Simulation summary

[PBEsol] hexagonal ScLuMg6 (P-6m2), +1.8% shear deformation between [11-20] and [0001]: near-Fermi-level density of states (DOS, window half-width ≈ 0.2 eV) = 0.869 states/eV per atom, strain energy per atom = 0.406 meV per atom, τ = 0.337 GPa
[PBEsol] rhombohedral Li2HCl (R-3m), ε_[1-100] = +1%, uniaxial: lowest optical phonon frequency at Γ (imaginary shown as negative) = 212.1 cm-1, ⟨ε∞⟩ = 3.503
[PW91] orthorhombic Ti2CuYO6 (Pmn2_1): average volume per atom = 11 Å3/atom
[HSE06@PBE] triclinic ordered Sn0.25Ge0.5Si0.25O2 (P-1), +2% (001) biaxial strain: computed E_gap = 3.4 eV
[PET-MAD-S 1.6 (machine-learned potential)] hexagonal Al3Ti2C4 (P6_3/mmc), +1% (11-20) biaxial strain: average volume per atom = 11 Å3/atom
[PBE] orthorhombic HfWO4 (Cmmm), in the unit cell of WTiO4: near-Fermi-level density of states (DOS, window half-width ≈ 0.2 eV) = 0.575 states/eV per atom
[PBEsol] rhombohedral AlCu2Ru (R-3m): near-Fermi-level density of states (DOS, window half-width ≈ 0.2 eV) = 0.624 states/eV per atom
[HSE06@PBE] wurtzite ZnS (P63mc), +1% biaxial strain in the (0001) plane: computed E_gap = 3.2 eV [experiment: unstrained ZnS (2H, P63mc): band gap 3.91 eV (2 K, gap at Gamma)]
[r²SCAN] NaAg4Sb2 (R-3m): density = 7.238 g/cm³, average nearest-neighbour interatomic distance = 2.886 Å, lattice parameter a = 4.675 Å, c = 25.38 Å, mean distance between the Ag site and its first-shell neighbors = 2.923 Å
[r²SCAN] rutile TiO2 (P42/mnm), +0.75% biaxial strain in the (001) plane: average volume per atom = 11 Å3/atom [experiment: unstrained TiO2 (P42/mnm): volume 10.41 Å³/atom (diffraction)]
[PBEsol] orthorhombic SbAlN2 (Pmc2_1): average volume per atom = 16 Å3/atom
[MACE-MPA-0 (machine-learned potential)] orthorhombic In2PCl (Pmn2_1) (remark: without LO-TO splitting): ω_max(Γ) = 254 cm-1
[PET-OMat-S (machine-learned potential)] rhombohedral ordered AlAs0.5Sb0.5 (R3m), +0.75% (0001) biaxial strain: average volume per atom = 27 Å3/atom
[PBEsol] Cs2PdI6 (I4/mmm), +1% biaxial strain in the (001) plane, other dimensions held (remark: doubtful: the gap is so narrow that the bands may be inverted): effective mass of electrons = 0.15 m_e
[LDA] trigonal Ge2SbInTe5 (P3m1), P3m1 ordering, 10% unlike pairs: near-Fermi-level density of states (DOS, window half-width ≈ 0.4 eV) = 0.341 states/eV per atom
[LDA] TaReSe3Te (P3m1): near-Fermi-level density of states (DOS, window half-width ≈ 0.2 eV) = 0.713 states/eV per atom, maximum local spin moment = 0.000 μ_B
[HSE06+D3(BJ)-ATM] hexagonal Al2CuHgO4 (P-6m2): computed E_gap = 0.0 eV
[PBE] tetragonal Al2Pt (I4/mmm): near-Fermi-level density of states (DOS, window half-width ≈ 0.2 eV) = 0.241 states/eV per atom, mean Fermi speed = 9.672 10⁵ m/s, polycrystalline shear modulus in the Voigt-Reuss-Hill approximation = 45.23 GPa, isotropic Young's modulus in the Voigt–Reuss–Hill (VRH) scheme = 123.0 GPa, Poisson's ratio (Voigt–Reuss–Hill average) = 0.359
[GFN1-xTB (tight binding)] orthorhombic W6Nb (Fmmm), ε_[001] = -0.5%, uniaxial: strain energy per atom = 0.438 meV per atom, uniaxial tensile stress (negative in compression) = -1.835 GPa
[PBEsol] SnSi6C7 (R3m): average volume per atom = 11 Å3/atom
[LAK] trigonal PtRb2C2 (P-3m1): computed minimum direct band gap = 1.286 eV
[PBE+D3(BJ)] monoclinic PtZrS4 (P2/c), at 4 gigapascals: orientationally averaged effective hole mass (harmonic average) = 0.453 m_e
[HSE03] rhombohedral FeBr3 (R-3), -2.4% (0001) biaxial strain: computed E_gap = 2.1 eV
[PBE+D3(BJ)] monoclinic ordered MoS0.25Se1.75 (Cm) (remark: doubtful): effective mass of electrons = 0.53 m_e